DFT results

NaBa<sub>11</sub>Nd<sub>6</sub>Zn<sub>36</sub> (#44) by r2SCAN meta-GGA => average volume per atom 24.8 A^3/atom
Zr3Pt (Pm-3n) by r2SCAN meta-GGA => ΔE<sub>f</sub> -0.60 eV per atom
RhPtIn (#62) by GGA-PBE => theoretical band gap 0.00 eV
Ni(ClO<sub>2</sub>)(SeO<sub>4</sub>) (#2) by r2SCAN+U => net magnetization 0.00 μB per atom
Ni6Be3C (Cmmm) by r2SCAN meta-GGA => net magnetization 0.00 μB per atom
CsErCdTe<sub>3</sub> (#63) by r2SCAN meta-GGA => average volume per atom 37.9 A^3/atom [experimental value: volume = 36.59 Å³/atom (293 K, diffraction)]
Ti<sub>3</sub>TaNb<sub>4</sub> (#229) by GGA-PBE => bulk elastic modulus 148 GPa
CsO<sub>2</sub> (#62) by r2SCAN+U => average volume per atom 23.7 A^3/atom [experimental value: CsO2 (I4/mmm): volume = 24.55 Å³/atom (diffraction)]
GaVMoO7 (P1) by GGA-PBE => average volume per atom 33.5 A^3/atom
HgAuTeCl (#11) by r2SCAN+rVV10 => ΔE<sub>f</sub> -0.34 eV per atom
Li<sub>2</sub>ZnO<sub>2</sub> (#16) by r2SCAN meta-GGA => net magnetization 0.00 μB per atom
FeCrO4 (Cmcm) by r2SCAN+U => ΔE<sub>f</sub> -1.67 eV per atom
LaCuMgTe<sub>3</sub> (#63) by r2SCAN+rVV10 => average volume per atom 26.7 A^3/atom
PtCOI<sub>2</sub> (#2) by r2SCAN+rVV10 => theoretical direct gap E<sub>g</sub>^dir 1.82 eV
Ba<sub>4</sub>CoO<sub>5</sub> (#63) by r2SCAN meta-GGA => ΔE<sub>f</sub> -2.44 eV per atom
CuNiO(SO<sub>4</sub>) (#2) by r2SCAN+U => net magnetization 0.12 μB per atom